Calculated properties

crystal  space group  system  functional  result  measured
SiTe  Cmc2_1  uniaxial strain ∥ [001]: +0.75%  r2SCAN+rVV10  theoretical Eg 0.60 eV  unstrained SiTe (amorphous): optical gap 1.24 eV (mobility edge to mobility edge transition, pump-probe reflectivity)
WAlO4  C2/m  +2.4% biaxial strain in the (001) plane  r²SCAN  average volume per atom 10.2 Å3/atom  unstrained WAlO4 (C2/m): volume 9.78 Å³/atom (diffraction)
Ta6CN5  Amm2  -  r²SCAN  cell parameter a 5.829 Å; lattice parameter b 9.107 Å; lattice constant c 5.213 Å; mass density 14.01 g/cc; average nearest-neighbour interatomic distance 2.084 Å  -
Sr2InBi5  I4/mmm  on the lattice of Ca2InBi5  PBEsol  bulk modulus 55 GPa  -